Calculations on ScPtPd2 (P4/mmm) (at 10 GPa) with PBEsol+SOC yield a density of electronic states g(E) within roughly 0.2 eV on either side of the Fermi level of 0.753 states/eV per atom.
Calculations on Zr2Pt2Se7Te (P3m1) with HSE06+D3(BJ) yield a bulk modulus B of 57 GPa.
With r2SCAN+rVV10, we obtain for TaNbPt2 (C2/m, no. 12) a density of electronic states g(E) within roughly 0.4 eV on either side of the Fermi level of 0.748 states/eV per atom.
Calculations on MnNi5 (Cmmm, no. 65) with r2SCAN+rVV10 yield a formation energy of -0.1 eV atom⁻¹.
Calculations on HgTlF6 (P-1, no. 2) with r2SCAN+D3(BJ) yield a density of electronic states g(E) within roughly 0.2 eV on either side of the Fermi level of 0.587 states/eV per atom.
With r2SCAN+D3(BJ)-ATM, we obtain for Ge2Sn4SiC (Amm2) (+1.6% uniaxial strain along [100]) a calculated band gap E_g of 0.0 eV.
With vdW-DF-cx, we obtain for SrRhF6 (R-3) (on the lattice of CaRhF6) a density of electronic states g(E) within roughly 0.2 eV on either side of the Fermi level of 0.917 states/eV per atom, a spin polarization near E_F of -96.09 % and a maximum atom-resolved spin moment of 0.635 Bohr magnetons.
With r2SCAN, we obtain for Na2CdCl4 (Cmmm) (on the lattice of Na2MgCl4) a calculated E_g (direct) of 4.665 eV.
Calculations on Mg2GeO4 (Imma, no. 74) (at the lattice parameters of Mg2SiO4) with HSE06 yield an average distance from each atom to its closest neighbor of 1.831 Å and an avg. NN distance at the Ge site (4 neighbors) of 1.747 Å.
With HSE06, we obtain for Ba2ScBiO6 (R-3) (-1% biaxial strain in the (0001) plane) (remark: doubtful; without LO-TO splitting) a highest optical phonon frequency at Γ of 748 cm-1.
With r2SCAN, we obtain for Na2HOCl (P21/m, no. 11) a formation energy of -1.7 eV atom⁻¹.
With HSE06, we obtain for Be2C3 (Pnnm, no. 58) (uniaxially strained by +3.6% along [010]) a calculated E_g (direct) of 3.003 eV.
With r2SCAN, we obtain for Ca2MoCuN2 (Pmmm, no. 47) (remark: doubtful: two programs disagree under PBEsol) a density of electronic states g(E) within roughly 0.2 eV on either side of the Fermi level of 0.449 states/eV per atom and a maximum atom-resolved spin moment of 1.205 Bohr magnetons.
With HSE06, we obtain for ScGa (Cmcm, no. 63) a density of electronic states g(E) within roughly 0.2 eV on either side of the Fermi level of 0.653 states/eV per atom and an avg. Fermi velocity v_F of 3.578 10⁵ m/s.
Calculations on Nb5Ni (Cmmm) (at 15 GPa) with r2SCAN yield a mean atomic volume of 16 Å³/atom. As measured, Nb5Ni (Fd-3m) at ambient pressure has a volume of 16.44 Å³/atom (diffraction).
With HSE06, we obtain for galena (PbS) a calculated band gap E_g of 0.9 eV. When it is measured, the band gap is 0.42 eV (300 K).